Simulation summary

## TlLu₂SCl₅ in P1̄, No. 2
DFT-PBE results
calculated density: 4.24 g/cm^3
energy relative to competing phases: -5 meV per atom
cohesive energy per atom: 4.26 eV atom⁻¹

## Sr2TiIrO6 in C2/m
DFT-r2SCAN results
largest atomic magnetic moment: 0.44 μ_B
J_s: 0.10 T
magnitude of the spin polarisation P at the Fermi energy: 92 %
lowest energy among non-FM spin configurations, referenced to FM: 19 meV per magnetic atom

## Ag3CuS2 in I41/a
DFT-r2SCAN results
V/N: 19.2 Å^3/atom
observed: Ag3CuS2 (I41/amd): volume 18.41 Å³/atom (diffraction)

## Ca₂PbCl₆ in P6̄2m, No. 189
r2SCAN+rVV10 results
calculated density: 3.94 g/cm^3
energy relative to competing phases: 55 meV per atom
cohesive energy per atom: 4.02 eV atom⁻¹

## stannous chloride (SnCl₂) in Amm2, No. 38
optB86b-vdW results
magnetization M: 0.00 μB/atom

## TiV3C4 in Pm-3m
DFT-r2SCAN results
modulus of rigidity (G): 221 GPa
tensile modulus: 534 GPa

## iron(II) chromate (FeCrO₄) in I4̄, No. 82
DFT-r2SCAN results
magnetization M: 0.67 μB/atom

## Lu₃Ir₇CuB₂ in C2, No. 5, spin polarisation off
DFT-r2SCAN results
V/N: 14.9 Å^3/atom

## TaNbOs in Cmmm, No. 65
DFT-r2SCAN results
V/N: 16.5 Å^3/atom

## NiCoF₆ in R3̄, No. 148
DFT-r2SCAN results
magnetization M: 0.38 μB/atom

## GaSi₄P in P3m1, No. 156
DFT-HSE06 results
calculated smallest direct band-gap energy E_g,dir: 2.02 eV

## ZnBe₂MoN₄ in Pmn2₁, No. 31
r2SCAN+rVV10 results
ΔE_f: -0.74 eV atom⁻¹

## LaOsIrB₂ in Fdd2, No. 43
DFT-PBE results
calculated density: 11.63 g/cm^3
energy relative to competing phases: -35 meV per atom
cohesive energy per atom: 7.12 eV atom⁻¹
N(E_F): 0.25 per eV per atom

## Ag₂HgP₂ in Cmcm, No. 63
r2SCAN+rVV10 results
calculated smallest direct band-gap energy E_g,dir: 0.47 eV

## MgB₁₂S₆ in R3̄m, No. 166, spin polarisation off
DFT-PBE results
ΔE_f: -0.31 eV atom⁻¹

## Ir3TeIBr6 in R3m
r2SCAN+rVV10 results
V/N: 27.4 Å^3/atom

## Mn₄Co₃Ir₅Ga₄ in P4̄3m, No. 215
DFT-r2SCAN results
calculated band gap: 0.00 eV

## Mg₂FeRuO₆ in R3, No. 146
r2SCAN+U results
largest atomic magnetic moment: 3.85 μ_B
J_s: 0.23 T
lowest energy among non-FM spin configurations, referenced to FM: -183 meV per magnetic atom

## RaPb4WO8 in P-4n2
DFT-r2SCAN results
V/N: 20.7 Å^3/atom

## CaCoTc2O6 in R3
a learned potential, on a structure that the potential relaxed and DFT didn't results
MLIP-relaxed volume (no DFT relaxation): 11.15 Å^3/atom
formation energy from a machine-learning potential on its own relaxed structure without DFT relaxation: -1.796 eV atom⁻¹
ΔE_MLIP vs. competing phases (MLIP-relaxed, not DFT-relaxed): 81 meV per atom

## MnFe₃As₄ in P2₁/m, No. 11
DFT-r2SCAN results
largest atomic magnetic moment: 3.18 μ_B
J_s: 0.00 T
magnitude of the spin polarisation P at the Fermi energy: 0.0 %
lowest energy among non-FM spin configurations, referenced to FM: -70 meV per magnetic atom

## LuRh₄Zn₃ in Cmmm, No. 65
DFT-PBE results
ΔE_f: -0.53 eV atom⁻¹

## Mn4Pd9O26 in P2/m
r2SCAN+U results
remark: the magnetic order is undecided
magnetization M: 0.31 μB/atom

## ZnCP₂ in I4̄2d, No. 122
r2SCAN+rVV10 results
ΔE_f: 0.20 eV atom⁻¹